Computed values

crystal; symmetry; case; measured; functional; remark; result
wurtzite CuCl; -; under uniaxial strain of +0.8% in the [1-100] direction; -; revPBE; -; lowest optical phonon at the zone centre (negative if imaginary) 31.72 cm⁻¹
Ca3NbCAs2; No. 187; -; -; PBEsol; -; density of states within about 0.2 eV of the Fermi level 0.577 states/eV per atom
Zn2SSe; No. 115; -; -; PBE; -; "lattice constant a 3.954 Å; lattice constant c 5.588 Å; density 4.596 g/cm³; mean distance to the nearest neighbour 2.400 Å; shortest distance from Se to its first shell of neighbours 2.464 Å; longest distance from Se to its first shell of neighbours 2.464 Å"
Y2Si3As4O3; P-421m; -; -; HSE06@PBE; -; calculated smallest direct gap 2.020 eV
rutile SnO2; P42/mnm; -; band gap = 3.5 eV (rutile); HSE06@PBE; -; calculated band gap 2.34 eV
SnGeSe2; -; two-dimensional (2D) nanosheet; -; LDA; without LO-TO splitting; top optical phonon 224 cm⁻¹
cubic NbN; -; -; "shear modulus = 165 GPa (Voigt average of elastic constants measured by neutron scattering), Young's modulus = 400 GPa (sound velocity), Poisson's ratio = 0.26 (sound velocity); NbN (hexagonal epsilon-NbN, P63/mmc): longitudinal speed of sound = 8.77 km/s (ceramic, 300 K, ultrasonic interferometry)"; PBEsol; -; "mean Fermi velocity 9.002 10⁵ m/s; shear modulus (Hill average) 136.9 GPa; Young's modulus (Hill average) 361.7 GPa; energy relative to the P63/mmc structure 151.2 meV/atom; Poisson's ratio (Hill average) 0.321; longitudinal speed of sound in a polycrystal 7.830 km/s"
Pb2ScNbO6; No. 25; -; -; MACE-MPA-0 (machine-learned potential); -; volume 14.5 Å³ per atom
MgZnO2; No. 15; -; -; SevenNet-l3i5+D3(BJ) (machine-learned potential); -; volume 9.7 Å³ per atom
In3GaP4; No. 160; under uniaxial strain of +3% in the [0001] direction; -; PBEsol; -; "lattice constant a 4.053 Å; lattice constant c 41.27 Å; density 4.566 g/cm³; mean distance to the nearest neighbour 2.485 Å; shortest distance from P to its first shell of neighbours 2.388 Å; longest distance from P to its first shell of neighbours 2.591 Å"
CaSiN2; P-6m2; -; -; optB88-vdW; -; "density of states within about 0.2 eV of the Fermi level 0.791 states/eV per atom; mean Fermi velocity 3.016 10⁵ m/s"
cubic perovskite BiAlO3; Pm-3m; at 2.5 GPa; -; PBE0@PBE; -; calculated smallest direct gap 3.656 eV
CaCdF4; No. 123; under biaxial strain of +1.6% in the (100) plane, other dimensions fixed; -; LDA; -; mean electron mass 0.49 electron masses
SnV3O4F6; No. 225; -; -; PBE+U; -; volume 10.1 Å³ per atom
PtNiGeSi; Pmn21; +1.6% biaxial strain in the (100) plane; -; PW91; -; calculated band gap 0.00 eV
Fe2MnPt3Ni2; No. 47; -; -; PW91; -; "density of states within about 0.2 eV of the Fermi level 0.844 states/eV per atom; spin polarisation near the Fermi level -32.83 %; largest spin moment on one atom 3.309 μB"
Ni2InBi; Pmn21; +3.6% uniaxial strain along [010]; -; PBEsol; -; volume 17.1 Å³ per atom
Pt3S2Se4; No. 12; 39% unlike-species pairs, C2/m ordering; -; PBE+D3(BJ); -; "density 9.402 g/cm³; mean distance to the nearest neighbour 2.465 Å; lattice constant a 11.53 Å; lattice constant b 3.707 Å; lattice constant c 7.989 Å; β of the conventional cell 92.67 °"
Ag9InSn2; P-6m2; -; -; PET-OMAD-S (machine-learned potential); -; energy of formation 0.07 eV per atom
MgY2Te4; P-6m2; -; -; LDA; -; volume 37.8 Å³ per atom
GeSi3C3Sn; No. 8; -; -; PBEsol; -; volume 13.8 Å³ per atom
paraelectric LiTaO3; -; under an applied pressure of 8 GPa; LiTaO3 (R3c) at ambient pressure: smallest direct gap = 4.9 eV (298 K); AM05; -; calculated smallest direct gap 3.345 eV
Fe4As; No. 215; -; -; AM05; doubtful: it includes the strain energy of another functional's geometry; energy of formation 0.82 eV per atom
FeCoB2; No. 26; -; -; TPSS; -; calculated band gap 0.00 eV